Simulation summary

perovskite NaZnF₃ was studied in DFT (PBEsol), where its ΔHf equals -2.50 eV atom⁻¹. As measured, it has a formation enthalpy of -1344 kJ/mol (powder, 298 K, solution calorimetry in nitric acid).